Computed values

Compound & Space group & Case & lab value & Method & Remark & Result \\
\hline
Er2CBi & P63/mmc & - & - & r2SCAN & - & elongation of the equilibrium crystal shape 1.28; particle flatness (Wulff model) 1; ⟨γ⟩_Wulff 1.08 J/m^2; energy of formation of a 5 nm nanocrystal -0.588 eV/atom \\
AgBiO2 & P21/m & - & - & r2SCAN & - & bulk modulus B0 45 GPa \\
orthorhombic VTl3Se2S2 & Fmm2, #42 & (111) face & - & r2SCAN+rVV10 & - & surface energy σ 0.3 J/m^2 \\
Mg3CdSe4 & P-43m & - & - & r2SCAN+rVV10 & - & minimum site-exchange energy of two unlike atoms 0.00 eV \\
rhombohedral Ta4Ag2O11 & R-3c, #167 & - & - & HSE06, of the electrons alone, at long wavelengths & - & birefringence 0.073; RI 2.235 \\
tetragonal Nb4TiC4 & I4/m, #87 & (001) face & - & r2SCAN & - & surface energy σ 1.9 J/m^2 \\
orthorhombic Nb3SiTe6 & Pnma, #62 & - & volume 25.47 Å³/atom (diffraction) & r2SCAN+D4 & - & average volume per atom 26 Å^3/atom \\
tetragonal Ga2MgSiAs4 & I-42m, #121 & (102) face & - & r2SCAN & - & H2O adsorption energy ΔE_ads in the molecular state from r2SCAN -1.10 eV \\
NaCl-type silver fluoride & - & (111) face & - & r2SCAN & - & surface energy σ 0.5 J/m^2 \\
orthorhombic indium oxyhydroxide (InO(OH)) & Pmn2_1, #31 & - & - & r2SCAN & - & bulk modulus B0 133 GPa \\
Ag8Cd4PdGe3Te12Se4 & Cm & (010) surface & - & r2SCAN+rVV10 & perhaps lowered by a distortion & surface energy σ 0.4 J/m^2 \\
monoclinic Hg2MgTe3 & Cc, #9 & Co interstitial defect & - & r2SCAN+rVV10 & - & E_bind (single Co interstitial) -2.32 eV; ΔV_rel(Co_i) 21.2 Å^3; Co-induced change in net cell magnetic moment (one atom added) 2.06 μB \\
tetragonal bismuth oxyselenide (Bi2O2Se) & I4/mmm, #139 & - & - & DD-RSH-CAM with spin-orbit coupling & - & calculated DD-RSH-CAM minimum direct gap minus fundamental gap 0.87 eV \\
LiGe3SbTe5 & R3m & - & - & HSE06 & - & calculated smallest direct band-gap energy Eg,dir 1.17 eV; calculated Eg (with SOC) 0.72 eV \\
rhombohedral RuBa4O6 & R-3c, #167 & - & - & r2SCAN & - & shear modulus G 41 GPa; modulus of elasticity 105 GPa \\
rhombohedral GaPd3Li4 & R3m, #160 & - & - & r2SCAN & - & formation energy -0.5 eV/atom \\
Li3CoMn2O6 & C2 & - & - & r2SCAN & - & D_calc 4.50 g/cm3; energy relative to competing phases 43 meV/atom; cohesive energy 4.76 eV/atom \\
InSiTe3 & R-3 & - & - & the study of doping limits (r2SCAN+rVV10, against HSE06's band edges) & - & E_pin(p-type) − E_VBM 0.13 eV; n-type doping limit below the CBM -0.248 eV \\
triclinic Ga2BaSiS6 & P1, #1 & - & Ga2BaSiS6 (trigonal, R3): density 3.622 g/cm³ (calculated from lattice parameters, X-ray) & r2SCAN & - & D_calc 3.55 g/cm3; energy relative to competing phases -13 meV/atom; cohesive energy 4.22 eV/atom \\
Ba3Nb2O7 & I4/mmm & - & - & r2SCAN & - & formation energy -3.1 eV/atom \\
Cs4MnF6 & R-3c & gap: HSE06, wavelength: 589, thickness: 500 & - & r2SCAN+U with independent particles and HSE06's gap, where absorption reaches 1 per μm & 0.87 eV above the gap & threshold energy hν for an absorption coefficient of 1 per micron 5.41 eV \\
trigonal Fe5MnGe3 & P-31m, #162 & - & - & r2SCAN & - & formation energy 0.0 eV/atom \\
orthorhombic Sn2Rh2Hf & Pmmn, #59 & neutral Hf vacancy defect & - & r2SCAN & - & change in total cell magnetization due to one vacancy 0.87 μB \\
Y8Sc18AlN27 & P3m1 & - & - & r2SCANh & - & D_calc 4.84 g/cm3; energy relative to competing phases 85 meV/atom \\
monoclinic lead sesquioxide (Pb2O3) & P2_1/c, #14 & (10-1) face & - & r2SCAN+rVV10 & - & surface energy σ 0.7 J/m^2 \\
NiRhAs & P4/nmm & (111) surface & - & r2SCAN & - & Ead of H using r²SCAN -0.81 eV; ΔE_ads(CO) at the r²SCAN level -2.081 eV; difference in adsorption energy (H minus CO) at the r2SCAN level 1.27 eV \\
tetragonal ZrMg8 & I4/mmm, #139 & - & - & r2SCAN+rVV10 & - & calculated band gap 0.0 eV \\
tetragonal Ga3Ta5 & I4/mcm, #140 & (310) face & - & r2SCAN & - & surface energy σ 2.5 J/m^2 \\
trigonal Hg7Mg2 & P-3m1, #164 & (0001) face & - & r2SCAN & - & H2O adsorption energy ΔE_ads in the molecular state from r2SCAN -0.20 eV \\
rhombohedral GdB & R-3m, #166 & (01-18) face & - & r2SCAN+rVV10 & - & WF 2.9 eV \\
cubic MgPb2TeO6 & - & - & - & HSE06 & - & HSE06 Fermi surface complexity factor for electrons 3.1; HSE06 conduction-band effective mass in the light-mass direction 0.36 m_0; HSE06 conduction-band effective mass in the heavy-mass direction 0.36 m_0; smallest HSE06 direct gap between the first and second conduction bands near the band edge 1.11 eV; assured HSE06 conduction-band complexity factor 3.1; assured HSE06 electron DOS effective mass 0.78 m_0 \\
hexagonal Pt7Mg12Ca2 & P-6, #174 & - & - & r2SCAN & - & bulk modulus B0 77 GPa \\